Calculated properties

When Zr2Pt2GaSb (zirconium platinum gallium antimonide) (space group I-42d, no. 122) is calculated with HSE06, the calculated E_g^dir is 1.41 eV, the calculated energy gap including spin-orbit interaction is 1.28 eV and the calculated direct band gap with SOC is 1.28 eV. When CoZnBa2O2Te2 (space group P3m1, no. 156) is calculated with HSE06, the calculated E_g^dir is 2.54 eV and the calculated energy gap including spin-orbit interaction is 2.51 eV. When MnWMoO6 (manganese tungsten molybdenum oxide) (space group Pc, no. 7) is calculated with HSE06, the calculated E_g^dir is 1.37 eV. When TbMoO4Br (space group P-1) is calculated with r2SCAN (remark: 4f levels left out), the calculated E_g^dir is 2.39 eV. When low-temperature PbTl3Br5 is calculated with HSE06, the calculated E_g^dir is 3.69 eV, the calculated energy gap including spin-orbit interaction is 3.12 eV and the calculated direct band gap with SOC is 3.12 eV. When Mg5CrS6 (magnesium chromium sulfide) (space group C2/m, no. 12) is calculated with r2SCAN, the calculated E_g^dir is 0.57 eV. We ran HSE06 on K3BaCu7S6 (potassium barium copper sulfide) (space group C2/m, no. 12) and found that its calculated E_g^dir is 1.16 eV and its calculated energy gap including spin-orbit interaction is 1.11 eV. When PrAcS3 (space group Pnma) is calculated with r2SCAN+rVV10 (remark: 4f levels left out), the calculated E_g^dir is 1.39 eV, the calculated energy gap including spin-orbit interaction is 1.33 eV and the calculated direct band gap with SOC is 1.33 eV. We ran HSE06 on α-NaOH (space group Cmcm, no. 63) and found that its calculated E_g^dir is 4.92 eV and its calculated energy gap including spin-orbit interaction is 4.92 eV. We ran HSE06 on Na4Ba3As4 (sodium barium arsenide) (space group Immm, no. 71) and found that its calculated E_g^dir is 0.76 eV and its calculated energy gap including spin-orbit interaction is 0.53 eV. We ran HSE06 on Cu2MgSiS4 (space group I-42m) and found that its calculated E_g^dir is 2.98 eV and its calculated energy gap including spin-orbit interaction is 2.96 eV. In experiments on Cu2MgSiS4 (orthorhombic, Pmn21), the band gap is 3.2 eV. In experiments on Cu2MgSiS4 (Pmn21), the band gap is 3.2 eV (powder, UV/Vis/NIR diffuse reflectance). We ran r2SCAN+rVV10 on Ag2TlICl2 (space group P2_1/m, no. 11) and found that its calculated E_g^dir is 2.60 eV and its calculated energy gap including spin-orbit interaction is 2.49 eV. When Ra3SrSn2O6 (radium strontium tin oxide) (space group P-3m1, no. 164) is calculated with HSE06, the calculated E_g^dir is 2.97 eV, the calculated energy gap including spin-orbit interaction is 2.63 eV and the calculated direct band gap with SOC is 2.96 eV. We ran HSE06 on NiMn2O6 (space group P-31m) and found that its calculated E_g^dir is 2.88 eV. When C2H12Cl4N4O2OsS2 (space group P-4) is calculated with r2SCAN+rVV10, the calculated E_g^dir is 1.11 eV and the calculated energy gap including spin-orbit interaction is 1.02 eV. We ran HSE06 on C9H9Br2CuN2 (space group C2/m, no. 12) and found that its calculated E_g^dir is 1.27 eV and its calculated energy gap including spin-orbit interaction is 1.21 eV.